Simulation summary

r2SCAN+rVV10 predicts that CaThGeTe (space group P4/mmm) (face: (0 0 1)) has a mean specific surface energy of the Wulff polyhedron of 0.71 J m-2, a relative area of the most exposed facet family in the Wulff construction of 64 %, an equilibrium morphology flatness of 1.11, an elongation ratio of the Wulff shape of 1, an equilibrium morphology sphericity of 0.80 and an E_f of a 5 nm nanoparticle of -1.053 eV/atom.
r2SCAN meta-GGA predicts that Mo2HfMnZn2Ba6O18 (space group I4/mmm) has a V/N of 13.3 Å3/atom.
r2SCANh predicts that CsCl-type RuSi (space group Pm-3m) has a net magnetization of 0.00 μ_B/atom.
r2SCAN+rVV10 gives SnGe2As4 (space group I-4) a formation enthalpy of -0.02 eV/atom.
r2SCAN+rVV10 predicts that Cs3Sc8Zr4O8N8 (space group R-3m) has a bulk modulus of 122 GPa.
r2SCAN+rVV10 predicts that Al4SiC4 (space group P63mc) has a formation enthalpy of -0.20 eV/atom.
r2SCAN meta-GGA predicts that Cu3AsTe3Se (space group R3m) has an elastic shear modulus of 18 GPa and a Young's modulus E of 49 GPa.
r2SCAN+U predicts that LiLa7Ni8O16(O2)8 (space group P1) has a V/N of 13.0 Å3/atom.
r2SCAN meta-GGA gives Sn4PtIr3 (space group R3) a bulk modulus of 151 GPa.
HSE06 hybrid DFT predicts that Mo2VTlK4O12 (space group P-3) has a theoretical smallest direct band-gap energy Eg,dir of 3.96 eV.
r2SCAN meta-GGA predicts that the point defect He_i in Ti2Hf5Sc2N10 (space group C2/m) (remark: in a cell of 38 atoms) has a binding energy of an extra helium atom to the host lattice of -0.89 eV and a ΔV on adding one He atom of 2.0 Å³.
G0W0 with spin-orbit coupling gives In4CsAs3Se2 (space group P-4m2) a theoretical band gap Eg of 1.07 eV.
HSE06 hybrid DFT gives YOI (space group P4/nmm) a theoretical band gap Eg of 4.45 eV.
Experiment gives PtGe2 (Pnnm) a volume of 17.39 Å³/atom (diffraction). r2SCAN meta-GGA gives PtGe2 (space group Fm-3m) a V/N of 18.1 Å3/atom.
r2SCAN meta-GGA predicts that Li3Mg13Al13As4Se8S20 (space group P-42m) has a V/N of 23.0 Å3/atom.
r2SCAN+rVV10 predicts that BiAs3O6 (space group P21212) has a formation enthalpy of -1.27 eV/atom.
r2SCAN+rVV10 predicts that the (102) surface of AgBa4LiNa2Te4F4 (space group P-4m2) has a surface energy per unit area of 0.59 J m-2.
r2SCAN meta-GGA predicts that Mg35ThB72 (space group Cm) has a net magnetization of 0.00 μ_B/atom.
r2SCAN meta-GGA predicts that the (10-17) surface of Ac2MgGeO6 (space group R32) has a surface energy per unit area of 1.20 J m-2.
r2SCAN meta-GGA predicts that Al13Ti7 (space group Pmmm) has a site magnetic moment (max.) of 0.50 μ_B, a saturation magnetisation μ_0M_s of 0.01 T, a magnitude of the spin polarization at the Fermi level of 5 % and an energy gain of the FM state over the most stable alternative spin configuration of 19 meV per magnetic atom.
r2SCAN meta-GGA predicts that Au2Ca5Sb (space group I4/mcm) has a V/N of 28.9 Å3/atom.
r2SCAN meta-GGA gives the (110) surface of Ga2CoZr (space group I4mm) an E_vac − EF of 4.54 eV.
r2SCANh predicts that PbGe51 (space group R3) has a formation enthalpy of 0.11 eV/atom.
r2SCAN meta-GGA gives MgLi6Te4 (space group P42/nmc) a splitting between the spin-up and spin-down conduction band minima of 0.00 eV, a splitting between the lowest and next conduction bands at the conduction band minimum of 0.01 eV, a minimum energy spacing between the highest and second-highest valence bands near the band edge of 0.00 eV, an effective hole mass mh* along the direction of smallest mass of 0.97 mₑ, a hole effective mass in the heaviest direction of 1.05 mₑ and an energy separation between the VBM and the opposite-spin valence band edge of 0.00 eV.
the study of doping limits (r2SCAN, against HSE06's band edges) gives Al6Zn3SiP4Se8 (space group I-4) a CBM energy minus n-type Fermi-level pinning energy of 0.71 eV, a VBM-referenced Fermi energy at the hole-doping limit of 1.10 eV and a lower of the n-type and p-type doping limits of 0.71 eV.
r2SCAN meta-GGA gives Ra2PtAu2 (space group Cmcm) a V/N of 30.9 Å3/atom.
r2SCAN meta-GGA predicts that BaCeO(O2)2 (space group Pmmm) has a bulk modulus of 118 GPa.
r2SCAN meta-GGA predicts that CeSbSe (space group P4/nmm) (remark: the magnetic order is undecided) has a net magnetization of 0.29 μ_B/atom.
r2SCAN+rVV10 gives Sc2Ge3Cl (space group Cmcm) a bulk modulus of 81 GPa.
r2SCAN meta-GGA gives AcPd3 (space group Pm-3m) a formation enthalpy of -0.75 eV/atom.
r2SCAN+rVV10 predicts that Bi5Te4Se2Cl2 (space group R-3m) has a V/N of 32.5 Å3/atom.
r2SCAN+rVV10 predicts that BiK2SbTe4 (space group R-3m) has a formation enthalpy of -0.67 eV/atom.